Calculated properties

[GGA-PBEsol] thortveitite (Sc2Si2O7) [C2/m], (110) surface, 15.2 Å film: mean nearest-neighbor separation = 1.718 angstrom, vertical distance between the film's topmost and bottommost nuclei = 14.36 angstrom, shortest interatomic contact = 1.625 angstrom
[PET-OMat-S+D3(BJ) (machine-learned potential)] Zn5S2Te3 [R3m]: B_0 = 55 GPa
[GGA-PBE] rock-salt lithium bromide [Fm-3m]: volume per atom = 20.9 Å^3/atom [measured: volume = 20.81 Å³/atom (diffraction)]
[r²SCAN] alpha-strontium disilicide, Ba atom occupying a Sr lattice site (Ba(Sr)), 6.25% Ba: unit cell dimension a = 6.556 angstrom, ⟨d_NN⟩ (dopant site, 8-fold coordination) = 3.335 angstrom, volume change per atom = 0.764 %
[GGA-PBE] ScAlGa6O12 [P1]: G_H = 55.31 GPa, isotropic Young's modulus in the Voigt–Reuss–Hill (VRH) scheme = 147.7 GPa, highest zone-center phonon frequency of the computed cell = 730.3 cm-1, harmonic mean of the directional hole effective masses = 4.726 m_e
[PET-OMat-S (machine-learned potential)] orthorhombic chromium tantalate [Cmmm] (remark: without LO-TO splitting): highest phonon wavenumber at q = 0 (without LO–TO splitting) = 792 cm-1
[LDA] CaCl2-type germania, N atom occupying an O lattice site (N(O)), under -1% of biaxial strain in the (100) plane, 1 in 16 (remark: doubtful: it includes the strain energy of another functional's geometry): ΔE_sub = 4.18 eV
[r²SCAN] orthorhombic AlB3P2Sb2 [Cmm2], neutral P-site vacancy (V(P)), 32-atom cell: average displacement of first-nearest-neighbor atoms away from the defect site = -0.483 angstrom, displacement d_max of the most displaced host atom = 2.260 angstrom
[GGA-PBEsol] cubic rhenium trioxide (remark: doubtful): average DOS within approximately ±0.4 eV of the Fermi level = 0.281 states/eV per atom
[GGA-PBEsol] L12 Pt3Zn [Pm-3m], Au substituting for Pt, 1 in 24: average DOS within approximately ±0.4 eV of the Fermi level = 0.753 states/eV per atom
[r²SCAN+D3(BJ)] monoclinic In4TeSeS2 [Cm], atomically thin sheet, 1 layer (remark: doubtful): ionization potential = 5.87 eV
[GGA-PBE] monoclinic Mo5W3N8 [Cm], neutral N-site vacancy (V(N)) (site 3 of 6), 32-atom cell, from the pure elements: energy of formation = 1.55 eV
[GGA-PBEsol] orthorhombic NiCoB [Ima2], (010)-oriented surface, 9.8 Å film: net spin moment = 0.17 μB/atom
[MACE-MPA-0 (machine-learned potential)] orthorhombic Cu3Co [Cmcm]: lowest Γ-point phonon frequency excluding acoustic modes (imaginary reported as negative) = 109.7 cm-1
[GGA-PBEsol] hexagonal CoRh [P63/mmc], (10-10)-oriented surface, 9.1 Å film: E_vac − E_F = 4.95 eV
[SevenNet-l3i5 (machine-learned potential)] orthorhombic AlGaNAs [Pmc21] (remark: doubtful: it relaxed to a cell whose proportions differ from the given one's by over 8%): G_H = 31.71 GPa, isotropic Young's modulus in the Voigt–Reuss–Hill (VRH) scheme = 84.59 GPa, Hill-averaged Poisson ratio = 0.334, hardness (Vickers, empirical estimate) = 4.788 GPa
[GGA-PBEsol] titanium disilicide, (001)-cut slab, about 7 Å thick, with V for the outermost Si: net spin moment = 0.23 μB/atom
[r²SCAN] TaZrSe4 [C2/c]: average DOS within approximately ±0.4 eV of the Fermi level = 0.386 states/eV per atom
[r²SCAN] rhombohedral GaBPAs [R3m], neutral antisite Ga on the As sublattice (Ga(As)), 28-atom cell: average DOS within approximately ±0.4 eV of the Fermi level = 0.136 states/eV per atom
[GGA-PBE] Pd, (001) film, about 10 Å thick, with Pt for the outermost Pd: E_vac − E_F = 5.70 eV
[GGA-PBEsol] orthorhombic titanium orthosilicate [Pmn21]: heat of formation = -2.93 eV per atom
[PBE+D3(BJ)] triclinic Bi2Sb4Te9 [P-1], I atom occupying a Te lattice site (I(Te)) (site 3 of 5), 1 in 18: ΔE_sub = -0.21 eV
[GGA-PBE] rhombohedral AuNiMn2Sb2 [R3m], (11-20)-oriented surface, 4.3 Å film: maximum atom-resolved spin moment = 4.363 Bohr magnetons
[r²SCAN] WMoN2 [Imm2], (100) surface, 4.3 Å film: calculated band gap = 0.00 eV